Computed values

According to RPBE, the (010) surface of PtGe2 (space group Pnnm) (12.4 Å film) has a work function of 4.32 eV. According to DFT-PBE, HfTiS4 (space group Pc) has a transverse speed of sound in a polycrystal of 2.796 km/s and an elastic Debye temperature of 350.0 K. At the MACE-MPA-0 (machine-learned potential) level, a neutral Hf-on-Zr antisite in HfZrO4 (space group P-4m2) (48-atom cell, from the pure elements) shows a formation energy of -0.61 eV. According to EAM (force field), CoNiCu (space group Imm2, #44) has a lowest optical phonon at the zone centre (negative if imaginary) of 161.5 cm⁻¹. According to DFT-PBE, a (11-20)-oriented ordered Cd0.4Zn0.6S surface (space group R3m, #160) (thickness t = 6.0 Å) has a mean distance to the nearest neighbour of 2.362 Å, a distance between the film's outermost nuclei of 4.541 Å and a shortest distance between two atoms of 2.267 Å. According to PET-OMat-S+D3(BJ) (machine-learned potential), AlInPAs (space group Pm, #6) has an energy of mixing from In2PAs and Al2PAs in the R3m structure of 9.870 meV/atom. At the rVV10 level, boron nitride (space group P-6m2, #187) shows a formation energy of -1.34 eV per atom. When BN (P63/mmc) is measured, the formation enthalpy is -250 kJ/mol (298 K, NIST-JANAF thermochemical tables). At the SCAN level, LiIn (space group Pm-3m, #221) shows a density of states within about 0.4 eV of the Fermi level of 0.293 states/eV per atom. At the DFT-PBE level, a neutral N-on-In antisite in ScInN2 (space group P4/mmm) (32-atom cell) shows a calculated widest gap near the Fermi level of 0.472 eV and a calculated gap between filled and empty levels of 0.472 eV. According to DFT-PBEsol, Cu_Zn in zinc metasilicate (space group R32, #155) (1/8 substitution) has a lattice constant a of 4.911 Å, a lattice constant c of 12.77 Å, a mean distance from the doped site to its 3 nearest neighbours of 1.965 Å and a change in volume per atom of -0.220 %. According to DFT-PBE, Pb_Al in ordered Ga1.5Al0.5O3 (space group R3, #146) (1/4 substitution) (remark: doubtful) has a net spin moment of the cell of 0.926 μB. According to RPBE, a (010)-oriented ordered Nb0.5Ta0.5Si surface (space group Amm2, #38) (thickness t = 4.9 Å) has a work function of 3.99 eV. According to DFT-PBE, a (100)-oriented HfSnO4 surface (space group Cmmm, #65) (thickness t = 10.3 Å) has a calculated band gap of 1.03 eV. At the LAK level, a neutral Sb-on-Se antisite (next to 1 Bi and 5 Sb) in a sheet of BiSb3Se2Te4 (20-atom cell) (remark: doubtful: the moment doesn't fit the electron count, so bands are partly filled on this k-mesh) shows a net spin moment of the cell of 0.892 μB and a largest spin moment on one atom of 0.127 μB. According to DFT-PBEsol, Vac_Sb^0 in half-Heusler ScNiSb (space group F-43m, #216) (relative to the pure elements, supercell of 48 atoms) (remark: doubtful) has a formation energy of 5.23 eV. At the vdW-DF-C09 level, a (001)-oriented pyrite-type palladium diantimonide surface (thickness t = 6.5 Å) (remark: doubtful: it includes the strain energy of another functional's geometry) shows a surface energy of 1.00 J/m². According to DFT-PBEsol, Pt10Tl2AsP (space group Pmmm, #47) has a lattice constant a of 3.988 Å, a lattice constant b of 7.111 Å, a lattice constant c of 7.977 Å, a density of 18.10 g/cm³, a mean distance to the nearest neighbour of 2.551 Å and a mean distance from Tl to its 12 nearest neighbours of 2.876 Å. According to DFT-PBE, TiCo (space group P4/mmm, #123) (remark: doubtful: the cell and its end members may not have kept one structure) has an energy of mixing from Ti and Co in the Fm-3m structure of -427.6 meV/atom. At the DFT-PBE level, Sb_As in lautite (CuAsS) (1/8 substitution) shows a lattice constant a of 11.51 Å, a lattice constant b of 3.857 Å, a lattice constant c of 5.501 Å, a mean distance from the doped site to its 4 nearest neighbours of 2.613 Å and a change in volume per atom of 1.910 %. At the DFT (LDA) level, Vac_Ta^0 in HfTa2C3 (space group Immm, #71) (supercell of 30 atoms) shows a density of states within about 0.4 eV of the Fermi level of 0.241 states/eV per atom. At the DFT (r2SCAN) level, Ag substituting for Au (2-fold site) in Au2P3 (space group C2/m) (1 in 12) shows a lattice constant a of 5.917 Å, a lattice constant b of 14.43 Å, a lattice constant c of 4.721 Å, a mean distance from the doped site to its 2 nearest neighbours of 2.397 Å and a change in volume per atom of 0.064 %. At the DFT-PBEsol level, a slab cut parallel to the (101) plane of Al2Cu (film thickness ~8 Å) shows a lattice constant a of 4.880 Å, a lattice constant b of 4.880 Å, a mean distance to the nearest neighbour of 2.489 Å and a height between the outermost atoms of 6.199 Å. At the DFT (LDA) level, Ca_Li^0 in lithium calcium silicate (space group I-42m, #121) (relative to the pure elements, supercell of 32 atoms) (remark: doubtful: it includes the strain energy of another functional's geometry) shows a formation energy of 2.66 eV. At the DFT-PBEsol level, InTiF4 (space group P-43m, #215) shows a magnetic moment of 0.17 μB per atom.